DFT results

Compound	Space group	System	Theory	Remark	Result	experiment
NbMo$_2$	I4/mmm	-	optB88-vdW	-	formation energy -0.10 eV/atom	-
rhombohedral BaTiO$_3$	-	under uniaxial strain of +2% in the [0001] direction	GW (G₀W₀@PBEsol)	-	calculated band gap 4.50 eV	unstrained BaTiO3 (P4mm): band gap = 3.3 eV
La3YO6	R-3	-2% biaxial strain in the (0001) plane	MACE-MPA-0 (machine-learned potential)	-	energy relative to the unstrained cell 6.532 meV/atom; mean in-plane stress, positive in tension -2.983 GPa	-
CoNiTi$_2$O$_6$	R3	uniaxial ε_[0001] = +3.6%, ε$_⊥$ = 0	HSE03	not the ground state	magnetic moment 0.50 μB/atom	-
L11 PtCu	-	under uniaxial strain of +1% in the [0001] direction	PBE	-	density of states within about 0.2 eV of the Fermi level 0.431 states/eV per atom; mean Fermi velocity 7.404 10⁵ m/s; energy relative to the unstrained cell 0.845 meV/atom; uniaxial stress, positive in tension 2.343 GPa	-
YGaN$_2$	R-3m	-	PBEsol	without LO-TO splitting	highest zone-center phonon 585 cm-1	-
ordered WSe$_{1.75}$Te$_{0.25}$	P3m1	biaxially strained by -1% in the (0001) plane	PET-OMAD-S+D3(BJ) (machine-learned potential)	-	energy relative to the unstrained cell 3.135 meV/atom; mean in-plane stress, positive in tension -2.594 GPa	-
BaMnSb$_2$	I4/mmm	P = 8 GPa	PBEsol	-	calculated band gap 0.00 eV	-
CoPd	P3m1	+2.4% uniaxial strain along [0001]	PBEsol	-	density of states within about 0.2 eV of the Fermi level 1.088 states/eV per atom; spin polarisation near the Fermi level -67.84 %; largest spin moment on one atom 1.995 μB	unstrained CoPd (phase not stated): ordered moment = 2 μB (for Co, neutron diffraction)
alpha-quartz SiO2	P3221	-	r2SCAN+D3(BJ)-ATM	-	lowest optical phonon at the zone centre (negative if imaginary) 133.7 cm⁻¹; mean electronic relative permittivity 2.406; long-wavelength refractive index (mean over directions) 1.551; birefringence (extraordinary less ordinary index) 0.009	electronic permittivity = 2.4 (α-quartz), refractive index = 1.553 (quartz, at 589.3 nm, 293 K), size of the birefringence = 0.0087 (quartz, single crystal, at 1053 nm)
BaCd2CSe	P3m1	-	PBE	-	bulk modulus 49 GPa	-
ZnMn2O4	I41/amd	+2.4% uniaxial strain along [001]	LDA	not the ground state	largest spin moment on one atom 3.367 μB	-
Mo3WS5Se3	P3m1	+0.8% biaxial strain in the (0001) plane	PBE+D3(BJ)	-	lattice constant a 3.221 Å; lattice constant c 24.58 Å; density 6.532 g/cm³; mean distance to the nearest neighbour 2.440 Å; shortest distance from Mo to its first shell of neighbours 2.406 Å; longest distance from Mo to its first shell of neighbours 2.526 Å	-
ZnAl	Cm	-	PBE	-	density of states within about 0.2 eV of the Fermi level 0.320 states/eV per atom	-
SnHf2SiO8	Cmm2	on the lattice of SnGe2SiO8	PBEsol	-	calculated smallest direct gap 3.599 eV	-
B2 TiAu	Pm-3m	-	TPSS	-	density of states within about 0.2 eV of the Fermi level 1.043 states/eV per atom; mean Fermi velocity 2.984 10⁵ m/s; spin polarisation near the Fermi level 18.11 %; largest spin moment on one atom 0.744 μB	TiAu (orthorhombic Pmma): ordered moment = 0.15 μB (for Ti, neutron diffraction)
NbSb2	C2/m	+1.6% biaxial strain in the (010) plane, other dimensions held	r2SCAN	-	calculated band gap 0.00 eV	-
ZrPt$_3$Si$_3$Ge	Pm	-	LAK	-	density of states within about 0.2 eV of the Fermi level 0.409 states/eV per atom	-
Sb$_2$SeTe$_2$	-	two-dimensional structure, +1.5% in-plane biaxial strain	PBEsol	-	lowest optical phonon at the zone centre (negative if imaginary) 49.58 cm⁻¹	-
Sn2HfZrO6	P4mm	-	SevenNet-0 (machine-learned potential)	-	volume 14.8 Å³/atom	-
Fe5Pd	P-3m1	-	PBEsol	not the ground state	volume 12.2 Å³/atom	-
PdSb$_2$	C2/c	biaxially strained by -3.6% in the (001) plane	r2SCAN	-	volume 25.1 Å³/atom	unstrained PdSb2 (Pa-3): volume = 22.51 Å³/atom (diffraction)
TiMoH	Cm	biaxially strained by -2.4% in the (100) plane	PBE	-	longest distance from Ti to its first shell of neighbours 1.891 Å; strain normal to the (100) plane 1.760 %	-
TaVMoO8	Cm	-0.75% biaxial strain in the (010) plane	PBEsol	-	lattice constant a 19.79 Å; lattice constant b 3.756 Å; lattice constant c 3.878 Å; density 5.253 g/cm³; mean distance to the nearest neighbour 1.791 Å; shortest distance from Ta to its first shell of neighbours 1.865 Å	-
GaAl$_2$P$_3$	C222	biaxially strained by -2% in the (010) plane	PBEsol	doubtful	electron effective mass 0.34 m_e	-
HfSnS$_2$Se$_2$	-	two-dimensional structure, +1.5% in-plane biaxial strain	PBE	doubtful	work function 6.13 eV	-
ScIn2AlO6	R3	-	MACE-MPA-0 (machine-learned potential)	-	lowest optical phonon at the zone centre (negative if imaginary) 133.1 cm⁻¹	-
Mg$_2$PI	R3m	lattice parameters set to Mg$_2$AsI values	PBE+D3(BJ)	without LO-TO splitting	highest zone-center phonon 405 cm-1	-
MoTe$_2$	-	two-dimensional structure	PBEsol	-	density of states within about 0.2 eV of the Fermi level 0.226 states/eV per atom	-
HfZrC2	P4/mmm	-1.5% uniaxial strain along [100]	PBE	-	density of states within about 0.2 eV of the Fermi level 0.137 states/eV per atom; energy relative to the unstrained cell 3.786 meV/atom; uniaxial stress, positive in tension -6.342 GPa	-
GaAlN2	Pmn21	+1.2% uniaxial strain along [100]	WC	-	electron effective mass 0.24 m_e	-
In$_3$GaAl$_2$N$_6$	P3m1	under uniaxial strain of +0.75% in the [1-100] direction	PBEsol	-	volume 13.1 Å³/atom	-